First-principles data

| Crystal | Space group | Theory | Remark | Maximum zone-center phonon frequency (no LO-TO splitting) [1/cm] | experiment |
|---|---|---|---|---|---|
| B3 aluminum antimonide | - | rSCAN | without LO-TO splitting | 315 | highest zone-centre phonon = 319 cm⁻¹ (infrared reststrahlen reflectivity) |
| Ti2N2O | Cmc21 | MACE-MPA-0 (machine-learned potential) | without LO-TO splitting | 744 | - |